{"compound": "MoW2S6", "system": "sheet", "method": "r2SCAN meta-GGA", "ionization energy [eV]": 5.96}
{"compound": "α-SnSe", "space_group": "No. 62", "experiment": "formation enthalpy -88.7 kJ/mol (298.15 K)", "method": "SCAN", "remark": "doubtful: it includes the strain energy of another functional's geometry", "formation energy [eV atom⁻¹]": -0.40}
{"compound": "ReAg2Cl6", "space_group": "No. 148", "system": "ultrathin sheet, 2 layers", "method": "rev-vdW-DF2", "ionization energy [eV]": 6.34}
{"compound": "MnP-type PdSi (1 0 0) surface", "system": "5.6 Å film", "method": "DFT (PBEsol)", "nearest-neighbor distance averaged over all atoms [angstrom]": 2.395, "geometric slab thickness excluding atomic radii [angstrom]": 4.426, "shortest nearest-neighbor distance [angstrom]": 2.392}
{"compound": "MgZn3O4", "space_group": "No. 8", "method": "DFT (PBEsol)", "atomic volume [Å^3/atom]": 11.9}
{"compound": "AlCu", "space_group": "No. 166", "system": "neutral Cu antisite on the Al site, 32-atom cell", "method": "PBE+D3(BJ)", "density of states within about 0.4 eV of the Fermi energy [states/eV per atom]": 0.328}
{"compound": "HfWN2 (11-20) surface", "space_group": "No. 187", "system": "7.3 Å film", "method": "DFT (PBEsol)", "remark": "doubtful: it includes the strain energy of another functional's geometry", "surface energy σ [J m-2]": 2.81}
{"compound": "Hf", "space_group": "No. 225", "method": "LDA (VWN)", "density of states within about 0.4 eV of the Fermi energy [states/eV per atom]": 1.416}
{"compound": "MnCuAl4", "space_group": "No. 97", "system": "neutral Al antisite on the Cu site, 24-atom cell, from the pure elements", "method": "DFT (PBE)", "E_form [eV]": 0.95}
{"compound": "Al7P2As5", "space_group": "No. 160", "system": "Sn at the As position (site 4 of 5), 1 in 15", "method": "r2SCAN+rVV10", "remark": "doubtful: it includes the strain energy of another functional's geometry", "energy of substitution [eV]": 2.81}
{"compound": "Ga2SeS (1 0 0) surface", "space_group": "No. 31", "system": "5.6 Å film", "method": "DFT (PBEsol)", "ionization energy [eV]": 5.44}
{"compound": "NiAl4 (1 1 0) surface", "space_group": "No. 87", "system": "13.0 Å film", "method": "DFT (PBEsol)", "surface energy σ [J m-2]": 0.79}
{"compound": "W3S5Te", "system": "sheet", "method": "HSE06@PBE", "theoretical largest gap near EF [eV]": 2.295, "theoretical ε(lowest unoccupied) − ε(highest occupied) [eV]": 2.295}
{"compound": "W3MoS8", "space_group": "No. 25", "experiment": "Mo0.25W0.75S2 (alloy, P63/mmc): band gap 2.27 eV (1 layer, 300 K, scanning tunnelling spectroscopy)", "method": "HSE06@PBE", "theoretical largest gap near EF [eV]": 1.430, "theoretical ε(lowest unoccupied) − ε(highest occupied) [eV]": 1.430}
{"compound": "rhombohedral Bi2Te3", "space_group": "No. 166", "experiment": "electron mass 0.58 m_e (tetradymite, density-of-states)", "method": "r2SCAN+rVV10", "CBM effective mass [m0]": 0.12}
{"compound": "TaWMo", "system": "slab cut parallel to the (010) plane, about 14 Å thick (on the ordered crystal's own axes), with Re for the outermost Mo", "method": "AM05", "density of states within about 0.2 eV of the Fermi energy [states/eV per atom]": 0.570}
{"compound": "PdNiGeSi", "space_group": "No. 31", "method": "MACE-MPA-0 (machine-learned potential)", "remark": "without LO-TO splitting", "maximum zone-center phonon frequency (no LO-TO splitting) [cm⁻¹]": 307}
{"compound": "Ni3Fe (1 0 0) surface", "space_group": "No. 59", "system": "6.0 Å film", "method": "SevenNet-l3i5 (machine-learned potential)", "surface energy σ [J m-2]": 2.16}
{"compound": "La3ThZn2", "space_group": "No. 42", "method": "DFT (PBEsol)", "longitudinal acoustic velocity (polycrystalline average) [km/s]": 3.092, "polycrystalline transverse sound velocity [km/s]": 1.568, "ΘD (elastic) [K]": 175.4}
{"compound": "KNaH2S2", "space_group": "Pm", "method": "HSE06 hybrid DFT", "theoretical largest gap near EF [eV]": 3.953, "theoretical ε(lowest unoccupied) − ε(highest occupied) [eV]": 3.953}
{"compound": "W2MoSiGe5 (0 0 1) surface", "space_group": "No. 5", "system": "13.5 Å film", "method": "DFT (PBEsol)", "nearest-neighbor distance averaged over all atoms [angstrom]": 2.527, "geometric slab thickness excluding atomic radii [angstrom]": 11.56, "shortest nearest-neighbor distance [angstrom]": 2.416}
{"compound": "Na (0001) surface", "space_group": "No. 194", "system": "12.4 Å film", "experiment": "bulk Na (phase not stated): band gap 0 eV (a metal, no gap)", "method": "r2SCAN+D3(BJ)", "theoretical band-gap energy [eV]": 0.00}
{"compound": "WMoS2Te2", "space_group": "No. 156", "system": "neutral Te vacancy (next to 3 Mo), 24-atom cell", "method": "DFT (PBE)", "total spin magnetic moment of the cell [Bohr magnetons]": 0.000, "largest on-site spin moment [Bohr magnetons]": 0.000}
{"compound": "BaSrHfZrO6", "space_group": "No. 123", "system": "In at the Zr position, 1 in 4", "method": "DFT (PBEsol)", "remark": "doubtful: the moment doesn't fit the electron count, so bands are partly filled on this k-mesh", "total spin magnetic moment of the cell [Bohr magnetons]": 0.652, "largest on-site spin moment [Bohr magnetons]": 0.058}
{"compound": "SrZrO3 (1 0 0) surface", "space_group": "No. 62", "system": "5.9 Å film", "method": "HSE06 hybrid DFT", "EA [eV]": 1.50}
{"compound": "Pd2GeSi (1 0 0) surface", "space_group": "No. 31", "system": "5.2 Å film", "method": "DFT (PBEsol)", "vacuum work function [eV]": 4.68}
{"compound": "ZrGa2-type TiAl2 (0 1 0) surface", "system": "12.1 Å film", "method": "DFT (PBE)", "remark": "doubtful: it includes the strain energy of another functional's geometry", "surface energy σ [J m-2]": 1.54}
{"compound": "La5YO9", "space_group": "No. 8", "method": "DFT (PBE)", "theoretical largest gap near EF [eV]": 3.905, "theoretical ε(lowest unoccupied) − ε(highest occupied) [eV]": 3.905}
{"compound": "SiGe (0 1 0) surface", "space_group": "No. 44", "system": "5.9 Å film, hydrogen-capped", "experiment": "Si0.5Ge0.5 (alloy, amorphous): optical gap 1.43 eV (film, hydrogenated a-Si,Ge:H, about 50 at.% Ge, magnetron sputtered, Tauc plot)", "method": "DFT (PBEsol)", "theoretical band-gap energy [eV]": 1.47}
{"compound": "zircon-type YVO4 (1 1 0) surface", "system": "7.5 Å film", "method": "WC", "EA [eV]": 4.59}
{"compound": "Si-I (1 1 1) surface", "system": "12.6 Å film, hydrogen-capped", "method": "DFT (PBEsol)", "EA [eV]": 3.67}
{"compound": "B3 MgSe", "method": "DFT (PBEsol)", "cell length a [angstrom]": 5.936}